First-principles data

Zr3NbC4 (Pm-3m) by r²SCAN => mean atomic volume 12.6 A^3/atom
O4 Sb1 Ta1 (Pnna) by r2SCANh => mean atomic volume 13.6 A^3/atom; vs measured: volume = 13.37 Å³/atom (diffraction)
SrLuCuS3 (Cmcm) by r2SCAN+rVV10 => mean atomic volume 20.7 A^3/atom; vs measured: volume = 21.15 Å³/atom (298 K, diffraction)
Cu2 Mg1 S1 Se3 Si1 (Cm) by r2SCAN+rVV10 => mean atomic volume 20.8 A^3/atom
Mg1 P1 Rh2 (Pnma) by r²SCAN => mean atomic volume 14.3 A^3/atom
B2 FeCo (Pm$\bar{3}$m) by OFR2 => mean atomic volume 11.1 A^3/atom; vs measured: volume = 11.66 Å³/atom (diffraction)
defect chalcopyrite CdAl2Se4 (I-4) by r2SCAN+rVV10 => mean atomic volume 25.5 A^3/atom; vs measured: volume = 25.20 Å³/atom (diffraction)
Ba2 Fe2 Li1 N3 (C2/c) by r²SCAN => mean atomic volume 17.2 A^3/atom
Ge3 Sb1 Te5 Tl1 (R3m) by r2SCAN+rVV10 => mean atomic volume 29.4 A^3/atom
Ga7 Nd2 (Fm$\bar{3}$m) by r²SCAN => mean atomic volume 20.6 A^3/atom
As1 Rh2 Sn1 (P2$_{1}$/c) by r²SCAN => mean atomic volume 16.9 A^3/atom
normal spinel ZFO by r²SCAN => mean atomic volume 10.7 A^3/atom; vs measured: volume = 10.74 Å³/atom (diffraction)
SrZrSi2O7 (P21/c) by r²SCAN => mean atomic volume 13.4 A^3/atom; vs measured: volume = 13.28 Å³/atom (295 K, diffraction)
Ca3Al2P4 (C2/c) by r²SCAN => mean atomic volume 22.2 A^3/atom
pyrochlore Lu2Ti2O7 (Fd-3m) by r2SCANh => mean atomic volume 11.3 A^3/atom
Ca1 Lu2 O4 (Pnma) by r²SCAN => mean atomic volume 13.1 A^3/atom; vs measured: volume = 13.29 Å³/atom (diffraction)
As3 Ni4 Sn1 (Imm2) by r²SCAN => mean atomic volume 14.7 A^3/atom
Ag1 Ru1 Sn4 (I4/mcm) by r2SCAN+rVV10 => mean atomic volume 21.1 A^3/atom
Ag1 Ga1 Mg1 Te3 (Cm) by r²SCAN => mean atomic volume 31.8 A^3/atom
Mg2 Sc3 Tc1 (P$\bar{3}$m1) by revTPSS => mean atomic volume 19.9 A^3/atom
Cl6 Cs4 Mg1 (R$\bar{3}$c) by r2SCAN+rVV10 => mean atomic volume 34.3 A^3/atom
Be1 Cd1 N4 Si2 (I$\bar{4}$) by r²SCAN => mean atomic volume 10.1 A^3/atom
Mg4 Na1 Sn2 (P4$_{2}$/mnm) by r²SCAN => mean atomic volume 25.9 A^3/atom
Na3NdBr6 (R3) by r2SCAN+rVV10 => mean atomic volume 30.9 A^3/atom